Computed values

Calculations on ClSV in C2/m, no. 12 with r2SCAN+D3(BJ) (remark: doubtful; without LO-TO splitting) yield a highest zone-center phonon of 434 cm⁻¹. With DFT (PBEsol), we obtain for Cs2ZnCl4 (cesium tetrachlorozincate) in I4/mmm, no. 139 (remark: without LO-TO splitting) a highest zone-center phonon of 230 cm⁻¹. Calculations on intermetallic Ti4NiCu in P4/mmm, no. 123 with DFT (PBEsol) (remark: without LO-TO splitting) yield a highest zone-center phonon of 317 cm⁻¹. With r2SCAN meta-GGA, we obtain for BeCdGeS3O in P1 (-1% biaxial strain in the (010) plane) (remark: without LO-TO splitting) a highest zone-center phonon of 813 cm⁻¹. With PET-MAD-S 1.6 (machine-learned potential), we obtain for the aluminum bismuth selenide Al5Bi3Se3 in Pmm2, no. 25 (remark: without LO-TO splitting) a highest zone-center phonon of 403 cm⁻¹. With PET-MAD-S 1.6 (machine-learned potential), we obtain for AlB4N3P2 in Imm2, no. 44 (remark: without LO-TO splitting) a highest zone-center phonon of 1017 cm⁻¹. Calculations on CaZrO3 (calcium zirconate) in R3c, no. 161 with SevenNet-0+D3(BJ) (machine-learned potential) (remark: without LO-TO splitting) yield a highest zone-center phonon of 744 cm⁻¹. Calculations on ordered In0.375Ga0.625P0.25As0.75 in R3m, no. 160 (shear strain of +2.4% between the [1-100] and [0001] directions) with r2SCAN meta-GGA (remark: without LO-TO splitting) yield a highest zone-center phonon of 363 cm⁻¹. With SevenNet-0 (machine-learned potential), we obtain for LuWN3 in R3c (remark: without LO-TO splitting) a highest zone-center phonon of 695 cm⁻¹. With PBEsol+D3, we obtain for cinnabar (mercury sulfide) (remark: without LO-TO splitting) a highest zone-center phonon of 313 cm⁻¹. When it is measured, the highest zone-centre phonon is 342 cm⁻¹ (Raman and infrared spectroscopy). Calculations on CdP4STl4 in R3m, no. 160 (at a pressure of 1 GPa) with r2SCAN meta-GGA (remark: without LO-TO splitting) yield a highest zone-center phonon of 314 cm⁻¹. Calculations on In6NP5 in P3m1, no. 156 with PET-MAD-S 1.6 (machine-learned potential) (remark: without LO-TO splitting) yield a highest zone-center phonon of 525 cm⁻¹. Calculations on HfGeO4 (hafnium germanate) in I-4m2, no. 119 with SevenNet-0 (machine-learned potential) (remark: without LO-TO splitting) yield a highest zone-center phonon of 698 cm⁻¹. Calculations on the tungsten titanium nitride WTi3N4 in Pmm2, no. 25 with MACE-MPA-0 (machine-learned potential) (remark: without LO-TO splitting) yield a highest zone-center phonon of 532 cm⁻¹. With r2SCAN meta-GGA, we obtain for MgTa2O6 in Imm2 (remark: without LO-TO splitting) a highest zone-center phonon of 939 cm⁻¹. With PET-OMat-S (machine-learned potential), we obtain for intermetallic Sc3Pt2Zn in P4/mmm, no. 123 (remark: without LO-TO splitting) a highest zone-center phonon of 265 cm⁻¹. With DFT-LDA, we obtain for the indium magnesium fluoride InMgF3 in Pm-3m, no. 221 (remark: without LO-TO splitting) a highest zone-center phonon of 442 cm⁻¹. Calculations on the potassium strontium antimonide KSrSb in P4/nmm, no. 129 with DFT (PBEsol) (remark: without LO-TO splitting) yield a highest zone-center phonon of 140 cm⁻¹. Calculations on intermetallic Au6CdAg in Cmmm, no. 65 with DFT (PBEsol) (remark: without LO-TO splitting) yield a highest zone-center phonon of 160 cm⁻¹. Calculations on the potassium sodium hafnium telluride K2Na2HfTe4 in C222, no. 21 with HSE06 hybrid DFT (remark: without LO-TO splitting) yield a highest zone-center phonon of 219 cm⁻¹. With MACE-MPA-0 (machine-learned potential), we obtain for BIn2NP2 in Cm, no. 8 (-2.25% axial strain along [001] at fixed cross-section) (remark: without LO-TO splitting) a highest zone-center phonon of 662 cm⁻¹. Calculations on At4Ca4Cl3F in I-42m, no. 121 with rVV10 (remark: without LO-TO splitting) yield a highest zone-center phonon of 282 cm⁻¹. With DFT (PBEsol), we obtain for Be3S5SeZn3 in P3m1, no. 156 (-2% equibiaxial strain in (0001)) (remark: without LO-TO splitting) a highest zone-center phonon of 629 cm⁻¹. With HSE06+D3(BJ), we obtain for S2Se2TiW in P-6m2, no. 187 (lattice fixed to that of WNbS2Se2) (remark: without LO-TO splitting) a highest zone-center phonon of 443 cm⁻¹.